DFT results

InF3 (R-3c), at 8 GPa
functional: PET-OMAD-S (machine-learned potential)
cell volume per atom: 12.5 A^3/atom
expt.: InF3 (R-3c) at ambient pressure: volume 15.19 Å³/atom (diffraction)

AlAsO4 (#152)
functional: PBE
cell volume per atom: 14.6 A^3/atom
expt.: volume 13.66 Å³/atom (diffraction)

KSn2AsF2 (P-6m2), at 2 GPa
functional: PBEsol
cell volume per atom: 20.9 A^3/atom

NiSi (#65)
functional: PBEsol
cell volume per atom: 11.1 A^3/atom
expt.: NiSi (Pnma): volume 12.10 Å³/atom (diffraction)

lithium niobite (LiNbO2), ε_biax = -1% in the (0001) plane
functional: PBE
cell volume per atom: 9.5 A^3/atom
expt.: unstrained LiNbO2 (P63/mmc): volume 9.66 Å³/atom (diffraction)

CaEuTi2O6 (#121)
functional: LDA
cell volume per atom: 11.0 A^3/atom

VCoSi (#62)
functional: PBE
cell volume per atom: 12.1 A^3/atom
expt.: volume 12.23 Å³/atom (293 K, diffraction)

RhRu4 (#166)
functional: PBEsol
cell volume per atom: 13.4 A^3/atom

CoNi3Si8 (P4/mmm)
functional: GFN1-xTB (tight binding)
cell volume per atom: 14.6 A^3/atom

CoP4 (Immm)
functional: PBE+D3(BJ)
cell volume per atom: 14.0 A^3/atom

LiNbO3 (#12), ε_biax = +2% in the (001) plane
functional: MACE-MPA-0+D3(BJ) (machine-learned potential)
cell volume per atom: 12.4 A^3/atom
expt.: unstrained LiNbO3 (R3c): volume 10.61 Å³/atom (293 K, diffraction)

WO3 (Cmcm), +1.2% uniaxial strain along [001]
functional: r²SCAN
cell volume per atom: 14.1 A^3/atom
expt.: unstrained WO3 (P21/c): volume 13.22 Å³/atom (diffraction)

FeB (#62), uniaxial strain ε = -1.2% along [010]
functional: PBEsol
cell volume per atom: 7.7 A^3/atom
expt.: unstrained FeB (Pnma): volume 8.23 Å³/atom (300 K, diffraction)

GdCr10Ga3C (#42)
functional: PBE+U
cell volume per atom: 13.7 A^3/atom

WTiO4 (#65), uniaxial strain ε = +1.2% along [100]
functional: PBE
cell volume per atom: 11.2 A^3/atom

B2 CoGa (Pm-3m)
functional: PBEsol
cell volume per atom: 11.6 A^3/atom
expt.: volume 11.98 Å³/atom (diffraction)

TiO2-II
functional: Buckingham (force field)
cell volume per atom: 10.0 A^3/atom
expt.: TiO2 (P42/mnm): volume 10.39 Å³/atom (diffraction)

MgRh2Al (Fm-3m)
functional: PBEsol
cell volume per atom: 13.7 A^3/atom

ZrTi3Si3Ge (#6), ε_biax = -1.6% in the (001) plane
functional: PBEsol
cell volume per atom: 15.3 A^3/atom

SrTiSi2 (Pmc21)
functional: PBEsol
cell volume per atom: 21.8 A^3/atom

Ga2AlAs3 (P3m1)
functional: GFN1-xTB (tight binding)
cell volume per atom: 23.2 A^3/atom

In2AsSb (#156), pressurized to 3 GPa
functional: r²SCAN
cell volume per atom: 30.2 A^3/atom

zinc-blende InSb (F-43m)
functional: r²SCAN
cell volume per atom: 34.9 A^3/atom
expt.: volume 34.12 Å³/atom (diffraction)

CoAl (#166), uniaxial strain ε = -0.75% along [11-20]
functional: PBEsol
cell volume per atom: 11.9 A^3/atom

Mo3Ag (#10), uniaxial strain ε = +1.5% along [100]
functional: LDA
cell volume per atom: 15.3 A^3/atom

Cs2AuAsCl6 (#225)
functional: PET-MAD-S 1.6 (machine-learned potential)
cell volume per atom: 28.3 A^3/atom

simple cubic Bi
functional: SCAN
cell volume per atom: 33.7 A^3/atom
expt.: Bi (R-3m): volume 35.07 Å³/atom (78 K, diffraction)

Co2PtGe (#225)
functional: PBEsol
cell volume per atom: 12.5 A^3/atom

CdHgSSe (P3m1)
functional: MACE-MPA-0 (machine-learned potential)
cell volume per atom: 28.6 A^3/atom

CdHg2ZnTe4 (Pmm2)
functional: SevenNet-0 (machine-learned potential)
cell volume per atom: 34.8 A^3/atom

Li2MnF6 (#164)
functional: PBEsol
cell volume per atom: 10.2 A^3/atom
expt.: volume 10.44 Å³/atom (diffraction)

Pb4SSe3 (#123)
functional: PBEsol
cell volume per atom: 27.8 A^3/atom